First-principles data

With DFT-PBEsol, we obtain for Cu5ZnO8 (space group I-4m2) a DOS near EF (about ±0.4 eV) of 0.689 states/eV per atom, a spin polarization near the Fermi level of 27.86 % and a highest spin magnetic moment among all atomic sites of 0.677 Bohr magnetons. With r²SCAN+D3(BJ)+SOC, we obtain for C substituting for S (site 3 of 4) in 6R-TaS2 (space group R3m) (1 in 16) a DOS near EF (about ±0.4 eV) of 0.399 states/eV per atom. Calculations on Li2TlAsSe2S2 (space group Fmm2) with DFT-HSE06 yield a calculated Eg of 2.0 eV. With DFT-HSE06, we obtain for aluminum at the indium position in wurtzite InAs (space group P63mc) (x_Al = 12.5%) a calculated largest energy gap near the Fermi level of 0.663 eV and a calculated energy of the lowest unoccupied state relative to the highest occupied state of 0.663 eV. Measurements on InAs (wurtzite, P63mc) find a band gap of 0.48 eV (nanostructure, 10 K, polarized photocurrent spectroscopy). With DFT-PBEsol, we obtain for neutral antisite aluminum on the silver sublattice in trigonal Al3AgTi2 (space group P3m1) (24-atom host supercell, chemical potentials taken from the elemental phases) an E_form of 0.3 eV. With DFT-HSE06, we obtain for cubic AlKFr2Cl6(110) (space group Fm-3m) (15.0 Å thick) an E_vac − E_VBM of 7.1 eV. Calculations on orthorhombic WNb(110) (space group Amm2) (7.8 Å thick) with DFT-r2SCAN yield a DOS near EF (about ±0.2 eV) of 0.875 states/eV per atom. Calculations on Sn substituting for W in WO3 (space group P-421m) (1 in 8) with DFT-r2SCAN (remark: doubtful: the cells may differ in a second way, such as a distortion that only some of them made, so their differences needn't come from the stated change) yield an energy of substitution of 6.9 eV. With DFT-PBEsol, we obtain for NaNbRhIn (space group F-43m) a volume of 17 Å³/atom. Calculations on orthorhombic GaNb3N (space group Cmcm) with DFT-PBEsol yield a DOS near EF (about ±0.4 eV) of 0.481 states/eV per atom, a modulus of rigidity (Hill average) of 102.3 GPa, a Hill-averaged Young's modulus of 266.1 GPa, a frequency of the highest optical mode at Γ in the computed cell of 594.9 1/cm, a polycrystalline Poisson's ratio ν (Hill average) of 0.300 and a longitudinal sound speed in the polycrystalline material of 6.510 km/s. With DFT-PBEsol, we obtain for tetragonal Ni8Sb(001) (space group I4/mmm) (3.6 Å thick) a DOS near EF (about ±0.2 eV) of 1.682 states/eV per atom, a spin polarization near the Fermi level of -53.49 % and a highest spin magnetic moment among all atomic sites of 0.551 Bohr magnetons. Calculations on zirconium at the scandium position (site 2 of 2) in rhombohedral ordered Sc0.4Ga0.4Al0.2N (space group R3m) (on 1 of 8 sublattice sites) with DFT-PBEsol yield an energy of substitution of 1.1 eV. Calculations on trigonal Ga4Ti8CN3 (space group P-3m1) with MACE-MPA-0 (machine-learned potential) yield a formation energy of -1.1 eV/atom. With MACE-MPA-0 (machine-learned potential), we obtain for tetragonal Pd2HfSr (space group P4/mmm) a volume of 22 Å³/atom. With DFT-PBEsol, we obtain for tetragonal NiCo2 (space group I4/mmm) a formation energy of 0.0 eV/atom. Calculations on orthorhombic Sc2YN3(100) (space group Cmcm) (11.4 Å thick) with DFT-PBEsol yield an E_vac − E_VBM of 3.4 eV.